tetragonal NiHf$_2$ (I4/mcm, #140) / r2SCAN meta-GGA / atomic volume 17.7 Å3/atom; vs measured: volume 17.95 Å³/atom (diffraction)
wurtzite LiBr / r2SCAN+rVV10 / shear modulus of elasticity 7 GPa / Young's modulus (Y) 19 GPa; vs measured: LiBr (NaCl structure, Fm-3m): shear modulus 15.02 GPa (polycrystal, 298 K, Voigt-Reuss-Hill average of single-crystal constants, from single-crystal elastic constants), Young's modulus 37.67 GPa (polycrystal, 298 K, Voigt-Reuss-Hill average of single-crystal constants, from single-crystal elastic constants)
monoclinic Ni$_3$ScSi$_2$ (C2/m, #12) / r2SCAN meta-GGA / compression modulus 168 GPa
Ra2CuTeO6 (I4/mmm) / HSE06 hybrid DFT / formation energy per atom -1.74 eV atom⁻¹
cubic BiIn$_8$As$_7$ (F$\bar{4}$3m, #216) / r2SCAN+rVV10 / ρ$_{calc}$ 5.86 g/cm3 / energy above the lowest-energy combination of other phases 24 meV/atom / cohesion energy 3.12 eV atom⁻¹ / density of states at the Fermi energy 0.00 per eV per atom
SnVO4 (Cmmm) / HSE06 hybrid DFT / HSE06 Young's modulus 315 GPa / shear modulus of elasticity 123 GPa / B 243 GPa / G$_{min}$ 58.0 GPa
Pt6Si5 (P21/m), (100) surface / r2SCAN meta-GGA / workfunction 4.60 eV
orthorhombic MgSiN$_2$ (Pna2$_1$, #33) / r2SCAN+rVV10 / magnetization M 0.00 Bohr magnetons per atom
delafossite ScAgO$_2$ (R$\bar{3}$m, #166) / r2SCAN meta-GGA / shear modulus of elasticity 40 GPa / Young's modulus (Y) 109 GPa
tetragonal Ni$_4$CaB$_4$ (P4$_2$/n, #86) / r2SCAN meta-GGA / atomic volume 10.4 Å3/atom
tetragonal NbRuSr$_2$O$_6$ (I4/m, #87), u: 3.0, j: 0.1, double counting: following, bands: pbesol, kelvin: 600 / PBEsol+DMFT at 600 K with U = 3 eV and J = 0.1 eV / magnetic-ion character at the poorer band edge in DMFT, set to 0 if gapless or if a wide band determines the gap 0.00 %
tetragonal NbNa$_2$H$_6$ (I4/mmm, #139) / r2SCAN meta-GGA / magnetization M 0.00 Bohr magnetons per atom
tetragonal Ni$_3$Fe$_5$ (P4/mmm, #123) / r2SCAN meta-GGA / ρ$_{calc}$ 8.31 g/cm3 / energy above the lowest-energy combination of other phases 21 meV/atom / cohesion energy 4.72 eV atom⁻¹ / density of states at the Fermi energy 0.65 per eV per atom
orthorhombic In$_2$Ru (Fddd, #70) / r2SCAN meta-GGA / magnetization M 0.00 Bohr magnetons per atom
tetragonal In$_5$CoCa (P4/mmm, #123) / GGA-PBEsol / atomic volume 21.9 Å3/atom
orthorhombic CoW$_2$B$_2$ (Immm, #71) / GGA-PBEsol / magnetization M 0.00 Bohr magnetons per atom